First-principles data

compound & symmetry & system & method & remark & result & measured \\
\hline
magnesium indium selenide (MgIn2Se4) & I-42m & - & PBEsol & doubtful & static relative permittivity 10.5 & - \\
barium calcium zinc germanide (BaCa3Zn4Ge4) & C2/m & - & PBEsol & - & lowest optical phonon frequency at Γ (imaginary shown as negative) 52.58 cm^-1 & - \\
silver mercury scandium selenide (AgHg2ScSe4) & I-42m & in the unit cell of AgHg2AlSe4 & LDA & - & lowest optical phonon frequency at Γ (imaginary shown as negative) -27.93 cm^-1 & - \\
gold aluminum telluride (AuAlTe2) & I-42d & - & SOGGA & - & C33 74.06 GPa; C44 26.35 GPa; Poisson's ratio (Voigt–Reuss–Hill average) 0.351; polycrystalline P-wave velocity 3.532 km s⁻¹; v_t (polycrystal) 1.690 km s⁻¹; elastic Debye temperature θ_D 183.9 K & - \\
Mn4CdSe4Te & Cm & - & PBEsol & not the ground state & ΔH_f -0.18 eV per atom & - \\
Y2S2BrI & Pmm2 & - & rVV10 & - & lowest optical phonon frequency at Γ (imaginary shown as negative) 42.66 cm^-1 & - \\
Hg3BeSe2Te2 & Pmm2 & - & r2SCAN+rVV10 & - & ΔH_f -0.25 eV per atom & - \\
Mg-Zn-In-Sn compound MgZnInSn & P3m1 & - & PBEsol & without LO-TO splitting & highest phonon wavenumber at q = 0 (without LO–TO splitting) 205 cm^-1 & - \\
Mg-Zn-Zr-Rh compound MgZn3Zr4Rh4 & I4mm & - & r2SCAN+rVV10 & - & volume 16.5 Å³ per atom & - \\
Sr-Zn-In compound Sr4ZnIn & P4/mmm & - & MACE-MPA-0 (machine-learned potential) & - & ΔH_f -0.22 eV per atom & - \\
cubic Fe3O4 & - & under 5 GPa pressure & PBEsol & doubtful: the run may have ended in a false, metastable or unconverged electronic or spin state & volume 9.1 Å³ per atom & Fe3O4 (Fd-3m) at ambient pressure: volume = 10.57 Å³/atom (diffraction) \\
magnesium palladium oxide (Mg2PdO4) & Cmmm & - & SCAN+rVV10 & doubtful & m_e* 0.71 m₀ & - \\
Pd-Cu compound Pd3Cu & Pm-3m & - & vdW-DF2 & - & Poisson's ratio (Voigt–Reuss–Hill average) 0.378; polycrystalline P-wave velocity 4.016 km s⁻¹; v_t (polycrystal) 1.781 km s⁻¹; elastic Debye temperature θ_D 237.0 K & - \\
vanadium gallium carbide (V2GaC) & P63/mmc & - & LAK & - & ΔH_f -0.57 eV per atom & - \\
barium strontium niobium oxide (Ba3SrNb2O9) & P-3m1 & -4.5% (10-10) biaxial strain & r2SCAN & - & total energy per atom referenced to zero strain 36.78 meV/atom; mean in-plane stress (negative in compression) -8.691 GPa & - \\
lithium cadmium lead bromide (Li2CdPbBr6) & R3 & - & PBEsol & doubtful & m_e* 0.61 m₀ & - \\
CrB-type YSi & - & uniaxial strain ∥ [100]: +1.6% & r2SCAN & - & longest Si–X distance (X = first-shell neighbor) 2.491 Å; average Poisson strain -0.375 % & - \\
Sr2Pd2Ag & Immm & - & HSE03 & - & lowest optical phonon frequency at Γ (imaginary shown as negative) 69.32 cm^-1 & - \\
WC-type ZrS & P-6m2 & -1% biaxial strain in the (10-10) plane & HISS & without LO-TO splitting & highest phonon wavenumber at q = 0 (without LO–TO splitting) 352 cm^-1 & - \\
WZ GaAs & - & - & r2SCAN & - & relative energy vs. the sphalerite-type polymorph 11.82 meV/atom & - \\
NiC2N2SeS & Cm & -1.5% uniaxial strain along [010] & r2SCAN+SOC & - & largest local magnetic moment (spin contribution) 1.431 Bohr magnetons; maximum absolute local orbital moment 0.072 Bohr magnetons & - \\
TaNi2Si2 & I4/mmm & - & PBEsol & - & lowest optical phonon frequency at Γ (imaginary shown as negative) 135.7 cm^-1 & - \\
strontium titanium fluoride (SrTiF5) & C2/c & under 3 GPa pressure & PET-OMat-S (machine-learned potential) & - & volume 16.2 Å³ per atom & - \\
Ge3BiGaTe6 & R3m & - & HSE06 & doubtful: it includes the strain energy of another functional's geometry & ΔH_f -0.11 eV per atom & - \\